DFT results

crystal  symmetry  case  functional  result  measured
2H delafossite YCuO2  -  -  PBEsol  lattice constant a 3.512 Å; lattice constant c 11.29 Å; density 5.082 g/cm³; mean distance to the nearest neighbour 1.921 Å  a = 3.522, c = 11.42 Å (powder)
ScAu2Sb  I4/mmm  -  r2SCAN  lattice constant a 4.231 Å; lattice constant c 8.901 Å; density 11.69 g/cm³; mean distance to the nearest neighbour 2.992 Å  -
LaRu2SiAs  I4mm  at 6 gigapascals  r2SCAN  lattice constant a 4.181 Å; lattice constant c 9.970 Å; density 8.460 g/cm³; mean distance to the nearest neighbour 2.542 Å; shortest distance from La to its first shell of neighbours 3.220 Å; longest distance from La to its first shell of neighbours 4.181 Å  -
RbAgF2  R-3m  -  r2SCAN  lattice constant a 4.032 Å; lattice constant c 21.07 Å; density 3.886 g/cm³; mean distance to the nearest neighbour 2.214 Å  -
InAlSe2Te  Cm  (001)-plane biaxial strain: +1.6%  r²SCAN+D3(BJ)  lattice constant a 7.031 Å; lattice constant b 3.920 Å; lattice constant c 9.647 Å; density 5.337 g/cm³; mean distance to the nearest neighbour 2.615 Å; shortest distance from Te to its first shell of neighbours 2.815 Å  -
Rb3AuI2  Immm  -  HSE06  lattice constant a 5.195 Å; lattice constant b 7.370 Å; lattice constant c 15.61 Å; density 3.931 g/cm³; mean distance to the nearest neighbour 3.650 Å  -
RbKAuAs  P21/m  -2.25% biaxial strain in the (010) plane  r2SCAN  lattice constant a 6.092 Å; lattice constant b 6.531 Å; lattice constant c 6.417 Å; density 5.382 g/cm³; mean distance to the nearest neighbour 2.932 Å; shortest distance from Rb to its first shell of neighbours 3.422 Å  -
CoPdCu2N  P4/mmm  -4.5% biaxial strain in the (001) plane  r2SCAN  lattice constant a 3.737 Å; mean distance to the nearest neighbour 2.035 Å; shortest distance from N to its first shell of neighbours 1.868 Å  -
CaCl4  P-1  -  r2SCAN  lattice constant a 5.189 Å; lattice constant b 7.539 Å; lattice constant c 7.692 Å; density 2.273 g/cm³; mean distance to the nearest neighbour 2.470 Å; mean distance from Cl to its nearest neighbour 2.406 Å  -
Ga5Al2P3Sb4  R3m  at 6 gigapascals  r2SCAN  lattice constant a 4.031 Å; lattice constant c 69.34 Å; density 5.015 g/cm³; mean distance to the nearest neighbour 2.422 Å; shortest distance from Al to its first shell of neighbours 2.317 Å; longest distance from Al to its first shell of neighbours 2.537 Å  -
BaBiBS4  C2/m  -  r2SCAN  lattice constant a 15.17 Å; lattice constant b 6.268 Å; lattice constant c 7.677 Å; density 4.503 g/cm³; mean distance to the nearest neighbour 2.208 Å; β of the conventional cell 101.3 °  a = 14.989, b = 6.246, c = 7.559 Å (single crystal, 293 K, single-crystal diffraction, on the paper's own axes)
SnO2  P4_2/nmc  -  r2SCAN  lattice constant a 3.550 Å; lattice constant c 5.428 Å; density 7.318 g/cm³; mean distance to the nearest neighbour 2.019 Å; mean distance from Sn to its 4 nearest neighbours 2.019 Å  SnO2 (P42/mnm): density 7 g/cm³ (288 to 298 K)
Cr3Si-type V3Ni  -  -  r2SCAN  lattice constant a 4.641 Å; density 7.027 g/cm³; mean distance to the nearest neighbour 2.389 Å  a = 4.71 Å (A15)
rutile-type WO2  -  -  PBEsol  lattice constant a 4.966 Å; lattice constant c 2.678 Å; density 10.85 g/cm³; mean distance to the nearest neighbour 1.968 Å; mean distance from W to its 6 nearest neighbours 2.018 Å  WO2 (P21/c): density 11 g/cm³
In2Ga2N3As  P3m1  -  r2SCAN  lattice constant a 3.564 Å; lattice constant c 11.69 Å; density 6.277 g/cm³; mean distance to the nearest neighbour 2.066 Å  -
Al6P5As  C222  uniaxially strained by +1.6% along [010]  r2SCAN  lattice constant a 5.478 Å; lattice constant b 16.78 Å; lattice constant c 5.477 Å; density 2.584 g/cm³; mean distance to the nearest neighbour 2.382 Å; shortest distance from Al to its first shell of neighbours 2.376 Å  -
Sr2ZnAsBi  Cmc2_1  -  r2SCAN  lattice constant a 4.475 Å; lattice constant b 18.77 Å; lattice constant c 7.407 Å; density 5.600 g/cm³; mean distance to the nearest neighbour 2.791 Å; mean distance from As to its nearest neighbour 2.429 Å  -
SrRuTeO6  P312  -2.4% uniaxial strain along [0001]  HSE06  lattice constant a 5.238 Å; lattice constant c 5.252 Å; density 5.486 g/cm³; mean distance to the nearest neighbour 2.001 Å; shortest distance from Ru to its first shell of neighbours 1.986 Å; longest distance from Ru to its first shell of neighbours 1.986 Å  -
Li3ReO4  I-42m  at 5 gigapascals  HSE06  lattice constant a 4.967 Å; lattice constant c 6.525 Å; density 5.591 g/cm³; mean distance to the nearest neighbour 1.874 Å; shortest distance from Li to its first shell of neighbours 1.935 Å; longest distance from Li to its first shell of neighbours 2.018 Å  -
tetragonal WO3  P4/ncc  (001)-plane biaxial strain: -2%  r2SCAN  lattice constant a 5.116 Å; lattice constant c 8.029 Å; density 7.327 g/cm³; mean distance to the nearest neighbour 1.810 Å; longest distance from O to its first shell of neighbours 1.887 Å; strain normal to the (001) plane 1.036 %  unstrained WO3 (P21/c): density 7.16 g/cm³; unstrained WO3 (P4/ncc): a = 5.288, c = 7.863 Å (diffraction)
Al2NP  R3m  -1.2% biaxial strain in the (0001) plane  r²SCAN+D3(BJ)  lattice constant a 3.401 Å; lattice constant c 17.39 Å; density 2.830 g/cm³; mean distance to the nearest neighbour 2.011 Å; shortest distance from P to its first shell of neighbours 2.226 Å; longest distance from P to its first shell of neighbours 2.325 Å  -
tetragonal BaTiO3  P4mm  -  r2SCAN  lattice constant a 3.972 Å; lattice constant c 4.113 Å; density 5.967 g/cm³; mean distance to the nearest neighbour 2.085 Å  a = 3.98, c = 4.03 Å (tetragonal), density 5.9 g/cm³
ordered Cs1.5K0.5LiP  Pm  -  r2SCAN  lattice constant a 6.396 Å; lattice constant b 6.228 Å; lattice constant c 7.109 Å; density 3.159 g/cm³; mean distance to the nearest neighbour 3.000 Å; β of the conventional cell 107.5 °  -
Pt5Pd  Cmmm  -  r2SCAN  lattice constant a 3.934 Å; lattice constant b 11.80 Å; lattice constant c 3.930 Å; density 19.69 g/cm³; mean distance to the nearest neighbour 2.768 Å; shortest distance from Pt to its first shell of neighbours 2.766 Å  -